DFT results

[r2SCAN+rVV10] WMo2Cr in P4/mmm, Fe substituting for Cr, 1 in 8: largest atomic spin magnetic moment = 2.789 μ_B
[TASK] KRbCoF₆ in #216: largest atomic spin magnetic moment = 3.534 μ_B
[r2SCAN0] Ga₁₆BiSe₁₅ in #156 (remark: doubtful: the run may have ended in a false, metastable or unconverged electronic or spin state): largest atomic spin magnetic moment = 0.000 μ_B
[HSE06+D3(BJ)] Ag₂RuBr₆ in #148: largest atomic spin magnetic moment = 1.639 μ_B
[vdW-DF2] FeAsO4 in Pmn21 (remark: not the ground state): largest atomic spin magnetic moment = 3.970 μ_B [lab value: FeAsO4 (P21/c): ordered moment = 4.01 μB (for Fe, 4.2 K, time-of-flight neutron powder diffraction)]
[HSE06+D3(BJ)] SnNbVS6 in P3m1: largest atomic spin magnetic moment = 1.194 μ_B
[optPBE-vdW] La2NiTiO6 in P21/c, (010) surface, 8.3 Å film: largest atomic spin magnetic moment = 1.523 μ_B
[HISS] Ti₂MnTe₆ in #12, nanosheet, number of layers: 2: largest atomic spin magnetic moment = 4.161 μ_B
[DFT-LDA] CoPt₃ in #47, (110) surface, slab thickness = 4.4 Å: largest atomic spin magnetic moment = 2.011 μ_B
[PBEsol+SOC] LiOsF₆ in #148: largest atomic spin magnetic moment = 2.015 μ_B, largest absolute orbital contribution to an atom's magnetic moment = 0.155 μ_B
[EV93] Ba3CrO5 in I4/mcm: largest atomic spin magnetic moment = 1.735 μ_B
[PBEsol+U] Ba2CoB2O6 in C2/m (remark: not the ground state): largest atomic spin magnetic moment = 2.741 μ_B
[B3PW91] MnPt₂O₆ in #162: largest atomic spin magnetic moment = 3.039 μ_B
[GGA-PBEsol] MnNi3 in P63/mmc, (0001) surface, 6.1 Å film: largest atomic spin magnetic moment = 3.436 μ_B
[HSE] V₆WO₁₂ in #148, (112̄0) surface, slab thickness = 8.9 Å: largest atomic spin magnetic moment = 1.660 μ_B
[r²SCAN] monoclinic ZnMoO₄, point defect As_{O} (2-fold site), 1 in every 16 substituted (remark: doubtful: two programs disagree under PBEsol): largest atomic spin magnetic moment = 0.511 μ_B
[GGA-PBEsol] BaReF6 in R-3m: largest atomic spin magnetic moment = 1.692 μ_B
[GGA-PBEsol] Rb₂NiCl₅ in #107, (100) surface, slab thickness = 7.0 Å: largest atomic spin magnetic moment = 0.645 μ_B
[BEEF-vdW] SrFe₂OSe₂ in #59 (remark: not the ground state; doubtful: the moment doesn't fit the electron count, so bands are partly filled on this k-mesh): largest atomic spin magnetic moment = 3.384 μ_B [lab value: ordered moment = 3.46 μB (for Fe, 10 K, neutron powder diffraction)]
[AM05+U] Ba₅Co₅O₁₄ in #164: largest atomic spin magnetic moment = 3.194 μ_B
[PBEsol+U] UPO₄Cl in #63: largest atomic spin magnetic moment = 2.020 μ_B
[HSE12] Mn₂TiS₄ in #8, (010) surface, slab thickness = 6.4 Å: largest atomic spin magnetic moment = 4.171 μ_B
[GGA-PBEsol] ScHfRhCo in F-43m, (110) surface, 6.7 Å film: largest atomic spin magnetic moment = 0.000 μ_B
[GGA-PBEsol] TiMnPtAl in F-43m, (110) surface, 6.3 Å film: largest atomic spin magnetic moment = 3.343 μ_B
[sX-LDA] NpOI in #129, nanosheet, number of layers: 3: largest atomic spin magnetic moment = 3.991 μ_B
[vdW-DF-cx] SrRuPb2O6 in P21/c, (001) surface, 4.1 Å film: largest atomic spin magnetic moment = 0.002 μ_B
[vdW-DF-cx] RbCuMnTe₂ in #44: largest atomic spin magnetic moment = 4.026 μ_B
[HSE] CaFeO₂Cl in #12, (100) surface, slab thickness = 18.7 Å (remark: not the ground state): largest atomic spin magnetic moment = 4.053 μ_B
[GAM] CsFeF₄ in #129 (remark: not the ground state): largest atomic spin magnetic moment = 4.209 μ_B
[r²SCAN] MoF₅ in #15: largest atomic spin magnetic moment = 0.585 μ_B
[r2SCAN+D3(BJ)] ScVP₂O₈ in #12: largest atomic spin magnetic moment = 1.623 μ_B
[HSE] Sr₅IrSnN₂ in #123 (remark: not the ground state): largest atomic spin magnetic moment = 0.863 μ_B